Calculated properties

Compound, Symmetry, System, Theory, Mean atomic volume [Å³/atom], expt.
Ta2O5, Cmmm, -, LDA, 13.6, Ta2O5 (Pmmm): volume 12.73 Å³/atom (diffraction)
silicon(IV) oxide (SiO2), Cc, -, PET-OMat-S (machine-learned potential), 15.7, volume 14.74 Å³/atom (diffraction)
LuY2O4Cl, P4/mmm, at 9 gigapascals, PBE, 14.8, -
Y3Si6N11, P4bm, [001] axis strained uniaxially by -2%, PBE, 11.9, -